{"formula": "PdRh3Fe4", "sg": "#229", "case": "double counting: fixed, bands: r2scan, kelvin: 600", "xc": "r²SCAN+DMFT at 600 K with a fixed double counting, paramagnetic", "paramagnet's gap by DMFT [eV]": 0.0, "paramagnet's largest lasting local moment along one axis by DMFT [μB]": 2.82, "largest instantaneous local moment along one axis by DMFT [μB]": 2.98}
{"formula": "Ra4RbB3N6", "sg": "#229", "case": "(321) facet", "xc": "DFT-r2SCAN", "remark": "perhaps lowered by a distortion", "surface energy [J/m2]": 0.7}
{"formula": "Mn2Co3Si", "sg": "Cmmm", "case": "(100) surface", "xc": "DFT-r2SCAN", "surface energy [J/m2]": 2.3}
{"formula": "TiGa2O2", "sg": "#51", "xc": "DFT-r2SCAN", "formation energy [eV/atom]": -1.6}
{"formula": "AlGeSe", "sg": "#166", "xc": "r²SCAN+rVV10", "net magnetic moment [μB/atom]": 0.0}
{"formula": "SnCoY2O6", "sg": "#14", "xc": "HSE06+D3", "formation energy [eV/atom]": -2.8}
{"formula": "LiCl", "sg": "P63/mmc", "lab value": "LiCl (Fm-3m): cohesive energy = 162.6 kcal/mol (298 K)", "xc": "diffusion Monte Carlo on cohesion (with LDA's fixed nodes)", "cohesive energy by diffusion Monte Carlo [eV per atom]": 3.60}
{"formula": "Zn5Fe7Ti6", "sg": "#194", "xc": "DFT-r2SCAN", "largest atomic moment [μB]": 2.66, "magnetisation [T]": 0.41, "size of the spin polarisation at Fermi level [%]": 8}
{"formula": "IrYLaO5", "sg": "#62", "xc": "DFT-r2SCAN", "density [g/cm³]": 7.15, "energy above competing phases [meV/atom]": 171, "cohesive energy [eV/atom]": 6.25, "states at Fermi level [per eV per atom]": 0.24}
{"formula": "CrF3", "sg": "#167", "xc": "r²SCAN+U with spin-orbit coupling", "canting angle [°]": 4.73, "weak moment per magnetic atom [μB]": 0.243}
{"formula": "Na4Ni3AuF12", "sg": "P21/c", "xc": "DFT-r2SCAN", "shear modulus [GPa]": 25, "Young's modulus [GPa]": 68}
{"formula": "Sc2Si", "sg": "#139", "xc": "DFT-r2SCAN", "density [g/cm³]": 3.21, "energy above competing phases [meV/atom]": 70, "cohesive energy [eV/atom]": 4.89, "states at Fermi level [per eV per atom]": 0.73}
{"formula": "Sc2VN3", "sg": "P63/mmc", "xc": "DFT-r2SCAN", "net magnetic moment [μB/atom]": 0.0}
{"formula": "Ga2RuO6", "sg": "Pbcn", "xc": "DFT-r2SCAN", "density [g/cm³]": 6.20, "energy above competing phases [meV/atom]": 67, "cohesive energy [eV/atom]": 4.72, "states at Fermi level [per eV per atom]": 0.11}
{"formula": "GeO", "sg": "#62", "xc": "DFT-HSE06", "calculated band gap [eV]": 1.9}
{"formula": "CoFe7Hf4", "sg": "#189", "case": "(10-10) facet", "xc": "DFT-r2SCAN", "surface energy [J/m2]": 2.7}
{"formula": "antiperovskite InLu3N", "sg": "#221", "lab value": "volume = 20.39 Å³/atom (diffraction)", "xc": "DFT-r2SCAN", "volume [Å³/atom]": 20}
{"formula": "Sc6CaK8GeS16", "sg": "#10", "xc": "r²SCANh", "volume [Å³/atom]": 23}
{"formula": "CrNbP3", "sg": "#8", "xc": "r²SCAN+rVV10", "calculated band gap [eV]": 0.0}
{"formula": "NbMnAuSnSi", "sg": "Pmc21", "xc": "DFT-r2SCAN", "largest atomic moment [μB]": 3.04, "magnetisation [T]": 0.00, "size of the spin polarisation at Fermi level [%]": 0.00, "lead of parallel spins over the best other order [meV per magnetic atom]": -26}
{"formula": "Be2V", "sg": "#227", "xc": "DFT-r2SCAN", "volume [Å³/atom]": 10}
{"formula": "MnW4Si2", "sg": "#46", "xc": "DFT-r2SCAN", "formation energy [eV/atom]": -0.1}
{"formula": "Na2BaSiO4", "sg": "Pnma", "xc": "DFT-r2SCAN", "volume [Å³/atom]": 14}
{"formula": "Ni9Li24Ge2O25", "sg": "#162", "xc": "r²SCAN+U", "bulk modulus [GPa]": 109}